First-principles data

Compound & Symmetry & System & Functional & Remark & Volume [Å³ per atom] & measured \\
\hline
AlN$_{3}$ScY & Cmmm & - & PET-OMat-S (machine-learned potential) & - & 12.0 & - \\
CNb$_{3}$P$_{2}$ & P-3m1 & - & PBEsol & - & 14.2 & - \\
rocksalt zirconium nitride & Fm-3m & at 2 gigapascals & CHGNet 0.3.0 (machine-learned potential) & - & 12.1 & ZrN (Fm-3m) at ambient pressure: volume 11.99 Å³/atom (diffraction) \\
Co$_{5}$Fe$_{4}$Ni & P4/mmm & [100] axis strained uniaxially by -1.5% & PET-OMat-S (machine-learned potential) & - & 11.3 & - \\
HfTi2Nb3C5N & Cm & - & PBEsol & - & 10.8 & - \\
MoTe$_{8}$W$_{3}$ & Pm & - & PBE+D3(BJ) & - & 24.4 & - \\
O$_{2}$SnZn & R3m & - & PBEsol & - & 14.4 & - \\
HfO$_{8}$TiW$_{2}$ & P2/m & under biaxial strain of +2.4% in the (001) plane & PET-OMat-S (machine-learned potential) & doubtful: it relaxed to a cell whose proportions differ from the given one's by over 8% & 12.2 & - \\
PdSi$_{4}$TaTi$_{2}$ & Pmmm & - & MS2 & - & 14.6 & - \\
α-germanium nitride & - & - & PBEsol & - & 12.5 & - \\
lead zirconate & Amm2 & under biaxial strain of -0.8% in the (001) plane & LAK & - & 15.0 & unstrained PbZrO3 (Amm2): volume 14.36 Å³/atom (diffraction) \\
Cd$_{2}$MgSe$_{4}$Zn & P3m1 & - & PET-OMat-S+D3(BJ) (machine-learned potential) & - & 26.4 & - \\